{"compound": "rhombohedral Zr8Re", "space_group": "R-3", "system": "(10-11) face", "method": "DFT-r2SCAN", "surface energy γ [J m-2]": 1.58}
{"compound": "hexagonal Tl2Mo4O13", "space_group": "P63", "method": "r2SCANh", "mean atomic volume [Å³/atom]": 17.5}
{"compound": "orthorhombic ZnPbP8", "space_group": "Cmcm", "system": "(010) face", "method": "DFT-r2SCAN", "surface energy γ [J m-2]": 0.07}
{"compound": "rhombohedral YAgO2", "space_group": "R-3m", "system": "(01-12) face", "method": "DFT-r2SCAN", "IP [eV]": 5.19}
{"compound": "tetragonal LiCuO", "space_group": "I4/mmm", "system": "(001) face", "method": "DFT-r2SCAN", "surface energy γ [J m-2]": 0.56}
{"compound": "trigonal MgPb2", "space_group": "P-3m1", "method": "DFT-r2SCAN", "formation enthalpy [eV per atom]": 0.00}
{"compound": "rhombohedral ordered In0.5Ga0.5Se0.5S0.5", "space_group": "R3m", "method": "HSE06+D3", "mean atomic volume [Å³/atom]": 24.5}
{"compound": "cubic CoIr2Se4", "space_group": "Fd-3m", "method": "DFT-r2SCAN", "mean atomic volume [Å³/atom]": 20.0}
{"compound": "hexagonal V2O5 (vanadia)", "space_group": "P6/mmm", "method": "DFT-HSE06", "formation enthalpy [eV per atom]": -2.13, "measured": "V2O5 (Pmmn): formation enthalpy = -1600 kJ/mol (298 K)"}
{"compound": "orthorhombic RuSi2", "space_group": "Cmce", "method": "DD-r2SCANH with spin-orbit coupling", "DD-r2SCANH minimum direct gap minus fundamental gap [eV]": 0.00}
{"compound": "monoclinic ordered Cs0.5K0.5InSb4", "space_group": "C2", "method": "r2SCAN+rVV10", "a-axis lattice thermal conductivity at 300 K (r2SCAN, phonon BTE) [W/m-K]": 1.23, "κ_lat,b (300 K, BTE, r2SCAN) [W/m-K]": 0.69, "lattice thermal conductivity along [001] at 300 K obtained by solving the BTE with r2SCAN force constants [W/m-K]": 0.32, "phonon MFP at 50% of cumulative κL at 300 K from the Boltzmann transport equation with r2SCAN [nm]": 16.6, "κL (avg., isotopically pure, 300 K, r2SCAN-BTE) [W/m-K]": 0.73, "proportion of heat-carrying phonon scattering due to four-phonon interactions in an r2SCAN BTE calculation at 300 K [%]": 17.0}
{"compound": "cubic Ta2MoFe", "space_group": "Fm-3m", "system": "(111) face", "method": "DFT-r2SCAN", "surface energy γ [J m-2]": 3.07}
{"compound": "orthorhombic Na2Cd3HfO6", "space_group": "Fddd", "system": "(102) face", "method": "DFT-r2SCAN", "surface energy γ [J m-2]": 0.91}
{"compound": "orthorhombic Sc(OCN)(OH)2", "space_group": "Ima2", "method": "DFT-HSE06", "ε_inf": 2.42, "lowest optical phonon frequency at Γ [cm⁻¹]": -417, "max. Gamma-point phonon frequency (incl. LO/TO splitting) [cm⁻¹]": 3896}
{"compound": "orthorhombic SiC (carborundum)", "space_group": "Pbca", "system": "(001) face", "method": "DFT-r2SCAN", "surface energy γ [J m-2]": 3.23, "measured": "SiC (phase not stated): mean surface energy = 2.8 J/m² (ceramic)"}
{"compound": "PtInSe", "space_group": "P21/c", "method": "a learned potential, on a structure that the potential relaxed and DFT didn't", "MLIP-relaxed volume (no DFT relaxation) [Å³/atom]": 20.58, "MLIP formation energy (MLIP-relaxed structure, no DFT relaxation) [eV per atom]": -0.468, "MLIP energy above competing phases (MLIP-relaxed structure, no DFT relaxation) [meV/atom]": 91}
{"compound": "WFeB", "space_group": "Pnma", "method": "DFT-r2SCAN", "K0 [GPa]": 287}
{"compound": "tetragonal Tl2HgSnTe4", "space_group": "I-42m", "method": "r2SCAN+rVV10", "K0 [GPa]": 27}
{"compound": "monoclinic Bi2MnTiO6", "space_group": "Pc", "method": "r2SCAN+U", "formation enthalpy [eV per atom]": -2.08}
{"compound": "rock-salt VC", "space_group": "Fm-3m", "system": "spin-orbit: if heavy", "method": "anisotropic Eliashberg theory in r2SCAN", "anisotropic Eliashberg Tc with the r2SCAN functional (incl. SOC correction, if any) [K]": 19.7}
{"compound": "cubic spinel AgIn5S8", "space_group": "F-43m", "system": "temperature: 600, bands: hse06, carriers: holes, doping: 19", "method": "phonons at Γ and the response to a field (r2SCAN)", "relative permittivity εr (static, AMSET input)": 13.1, "effective polar optical phonon energy [meV]": 36}
{"compound": "tetragonal CsTaN2", "space_group": "I-42d", "method": "DFT-r2SCAN", "density ρ [g/cm3]": 6.66, "decomposition energy ΔEd (compound minus competing phases) [meV/atom]": -250, "cohesive energy of the solid [eV per atom]": 5.68}
{"compound": "monoclinic lanthanum orthotantalate", "method": "DFT-r2SCAN", "mean atomic volume [Å³/atom]": 13.7, "measured": "volume = 13.58 Å³/atom (diffraction)"}
{"compound": "rhombohedral PbCu9Cd3Sb3S13", "space_group": "R3", "method": "DFT-HSE06", "mean atomic volume [Å³/atom]": 21.1}